DFT results

DFT (PBE) predicts that rhombohedral Ga₃Al₂NP₄ [R3m] (remark: doubtful: it includes the strain energy of another functional's geometry) has a formation energy from the elements of -0.40 eV per atom. PET-MAD-S 1.6+D3(BJ) (machine-learned potential) gives triclinic In₂Ga₂PSb₂As [P1] a formation energy from the elements of -0.28 eV per atom. rSCAN predicts that HfZr5N4 [Pm] (remark: doubtful: it includes the strain energy of another functional's geometry) has a formation energy from the elements of -1.66 eV per atom. PET-MAD-S 1.6 (machine-learned potential) gives TiHfCN [R3m] a formation energy from the elements of -1.57 eV per atom. DFT (PBEsol) predicts that tetragonal SiS₂ has a formation energy from the elements of -0.66 eV per atom. In the lab, SiS2 (Ibam) shows a formation enthalpy of -250 kJ/mol (298 K, thermochemical tables). PET-MAD-S 1.6+D3(BJ) (machine-learned potential) gives a two-dimensional structure of 3R-WS₂ (1L) a formation energy from the elements of -0.92 eV per atom. PET-OMat-S (machine-learned potential) gives WMoN2 [Pmc21] a formation energy from the elements of -0.39 eV per atom. DFT (PBE) predicts that cubic RbKZn₂F₆ [Fm3̄m] has a formation energy from the elements of -2.54 eV per atom. PET-OMAD-S+D3(BJ) (machine-learned potential) gives monoclinic MoSeS [C2/m] a formation energy from the elements of -0.90 eV per atom. r2SCAN meta-GGA predicts that orthorhombic GeZrO₄ [Cmmm] has a formation energy from the elements of -2.71 eV per atom. DFT (PBE) predicts that rhombohedral KRbSn₂O₃ [R3̄m] has a formation energy from the elements of -1.44 eV per atom. MACE-MPA-0 (machine-learned potential) predicts that rhombohedral Cd₃In [R3̄m] (remark: doubtful: it relaxed to a cell whose proportions differ from the given one's by over 8%) has a formation energy from the elements of 0.02 eV per atom. DFT (PBE) predicts that orthorhombic PbSnSTe [Pmmn] has a formation energy from the elements of -0.38 eV per atom. r2SCAN meta-GGA gives tetragonal PbSrNb₂O₆ [I4̄2m] (remark: doubtful: it includes the strain energy of another functional's geometry) a formation energy from the elements of -2.63 eV per atom. r2SCAN meta-GGA predicts that monoclinic ScGaY₂N₄ [Pm] has a formation energy from the elements of -1.41 eV per atom. DFT (PBE) predicts that orthorhombic Fe₇NiB₄ [Amm2] has a formation energy from the elements of -0.30 eV per atom. vdW-DF-cx predicts that Mn2Co3Ni3 [P-4m2] (remark: doubtful) has a formation energy from the elements of 0.00 eV per atom. MACE-MPA-0 (machine-learned potential) gives monoclinic Na₂AgAl₃O₆ [C2/m] a formation energy from the elements of -2.39 eV per atom. DFT-LDA predicts that a two-dimensional structure of 1T-SnSe₂ [P3̄m1] (1L) has a formation energy from the elements of -0.26 eV per atom. DFT (PBEsol) predicts that trigonal MgHg₃S₃O [P3m1] has a formation energy from the elements of -0.56 eV per atom. r2SCAN+rVV10 gives orthorhombic Zr₂TiSnN₄Cl₄ [Fmm2] a formation energy from the elements of -1.59 eV per atom. MACE-MPA-0+D3(BJ) (machine-learned potential) gives orthorhombic Cu₂WS₂Se₂ [Fmm2] a formation energy from the elements of -0.35 eV per atom. PET-OMat-S+D3(BJ) (machine-learned potential) gives trigonal In₂Ga₂S₂TeSe [P31m] a formation energy from the elements of -0.46 eV per atom. PBEsol+D3(BJ) predicts that trigonal Au₂Ag [P3̄m1] has a formation energy from the elements of -0.04 eV per atom.